DFT results

PBE0 predicts that ScGa₂Al₃N₆ (space group Cm) has a calculated VBM–CBM gap of 5.1 eV.
PW91 gives the (111) surface of fluorite CdF₂ (t_film = 9.5 Å) a calculated VBM–CBM gap of 3.1 eV. In experiments on bulk CdF2 (Fm-3m), the band gap is 8.0 eV (approximate value).
GGA-PBE gives a (001)-oriented film of AuCuFe₂Bi₂ (~8 Å thick) a calculated VBM–CBM gap of 0.0 eV.
HSE06@PBE gives BN (space group P6̄m2) a calculated VBM–CBM gap of 5.7 eV. In experiments on BN (P-6m2), the optical gap is 6.04 eV (deep-UV cryogenic micro-photoluminescence of the exciton).
RPBE predicts that MnVO₄ (space group Cmmm) has a calculated VBM–CBM gap of 0.0 eV.
rSCAN predicts that the (100) surface of BSbO₄ (space group I4̄) (t_film = 12.0 Å) has a calculated VBM–CBM gap of 2.9 eV.
GW (G0W0 from PBE) predicts that NaLiNb2O6 (space group R3) has a calculated VBM–CBM gap of 4.6 eV.
HSE06 predicts that the (100) surface of SnSi₂Ge₃ (space group Pmn2₁) (H-capped slab of thickness 6.1 Å) has a calculated VBM–CBM gap of 2.1 eV.
HSE06 predicts that a 2D form of 1T-SnSe₂ (space group P3̄m1) (1-layer slab) has a calculated VBM–CBM gap of 1.4 eV. Measurements on bulk SnSe2 (1T layered hexagonal (trigonal), P-3m1) find a band gap of 1.0 eV (optical absorption).
GW (G0W0 from PBE) predicts that In₂Ga₂P₃As (space group Cm) has a calculated VBM–CBM gap of 1.3 eV.
HSEsol gives the (010) surface of Al₃As₂Sb (space group Imm2) (t_film = 12.4 Å) a calculated VBM–CBM gap of 1.1 eV.
GGA-PBEsol predicts that the (0001) surface of Co₃Ir (space group P6₃/mmc) (t_film = 8.2 Å) has a calculated VBM–CBM gap of 0.0 eV.